## cubic TaIrSn (F-43m)
r²SCAN results
ΔEf: -0.6 eV/atom

## Sc4La3GaO12 (P-1)
HSE06 results
remark: doubtful: it includes the strain energy of another functional's geometry
ΔEf: -3.3 eV/atom

## hexagonal W2Ru3Ir3 (P-6m2)
LDA results
ΔEf: -0.3 eV/atom

## MgY2 (P4/mmm)
r²SCAN results
ΔEf: -0.1 eV/atom

## VNi6Sn (P4/mmm)
HSE06 results
ΔEf: -0.1 eV/atom

## Ba2SrBr6 (P-62m)
PBEsol results
ΔEf: -2.4 eV/atom

## orthorhombic PtSb2 (Pnnm)
r²SCAN results
ΔEf: -0.5 eV/atom
experiment: PtSb2 (Pa-3): formation enthalpy -161 kJ/mol (at 298 K, by direct synthesis calorimetry)

## orthorhombic MoTi3C2Si2 (Pmm2)
SOGGA results
ΔEf: -0.3 eV/atom

## orthorhombic CdZnTe2 (Pmc21)
r²SCAN results
ΔEf: -0.6 eV/atom

## tetragonal Mg2GeSiAs4 (I-4)
SevenNet-l3i5 (machine-learned potential) results
ΔEf: -0.3 eV/atom

## tetragonal RbAuC2 (P4/mmm)
PBEsol results
ΔEf: 0.3 eV/atom

## rhombohedral In2N (R-3m)
r2SCAN+rVV10 results
remark: doubtful: it includes the strain energy of another functional's geometry
ΔEf: 0.1 eV/atom

## tetragonal Nb4Ni4SiGe3 (I4mm)
MACE-MPA-0 (machine-learned potential) results
ΔEf: -0.5 eV/atom

## orthorhombic CuZn2Al (Pmm2)
PET-OMAD-S (machine-learned potential) results
ΔEf: -0.1 eV/atom

## monoclinic Pd5Sn (C2/m)
PBEsol results
ΔEf: -0.4 eV/atom

## orthorhombic Ta3Rh5 (Cmmm)
TM results
ΔEf: -0.5 eV/atom

## Cs2Pb2STe2 (C2/m)
MACE-MPA-0 (machine-learned potential) results
remark: doubtful: it relaxed to a cell whose proportions differ from the given one's by over 8%
ΔEf: -0.7 eV/atom

## tetragonal RbKCa2P2 (P4mm)
WC results
remark: doubtful: it includes the strain energy of another functional's geometry
ΔEf: -0.8 eV/atom

## orthorhombic BaAl2S2Se2 (Cccm)
SCAN results
remark: doubtful: it includes the strain energy of another functional's geometry
ΔEf: -1.6 eV/atom

## trigonal Hg3Cd5S5Se3 (P3m1)
PET-MAD-S 1.6 (machine-learned potential) results
ΔEf: -0.6 eV/atom

## hexagonal ZrSSe (P63mc)
MS2 results
remark: doubtful: it includes the strain energy of another functional's geometry
ΔEf: -1.6 eV/atom

## tetragonal TiAu2Cu (P4mm)
PBEsol results
ΔEf: -0.2 eV/atom

## CdS (R3m)
SCAN+rVV10 results
ΔEf: -0.8 eV/atom
experiment: CdS (hexagonal, P63mc): formation enthalpy -161.9 kJ/mol

## orthorhombic Tb2Mn3CoSi4 (C222)
PET-OMat-S (machine-learned potential) results
ΔEf: -0.7 eV/atom

## monoclinic Na2LaBiS4 (P2/m)
PET-OMat-S (machine-learned potential) results
ΔEf: -1.3 eV/atom

## orthorhombic Zr5Ga (Cmmm)
SOGGA11 results
ΔEf: -0.2 eV/atom

## trigonal WHf2S5Te (P3m1)
HSE06+D3(BJ) results
ΔEf: -1.2 eV/atom

## Hg3Sn2Se4Te (R3m)
LDA results
remark: doubtful: it includes the strain energy of another functional's geometry
ΔEf: -0.2 eV/atom

## rhombohedral YAuO2 (R-3m)
r2SCAN+D3(BJ)-ATM results
ΔEf: -2.5 eV/atom

## Zr2GaC (P63/mmc)
r2SCAN+SOC results
ΔEf: -0.9 eV/atom

## trigonal Lu3Ag2Al (P-3m1)
LAK results
remark: doubtful: it includes the strain energy of another functional's geometry
ΔEf: -0.3 eV/atom

## orthorhombic ZnGaAsO (Pca21)
BLYP results
remark: doubtful: it includes the strain energy of another functional's geometry
ΔEf: -0.9 eV/atom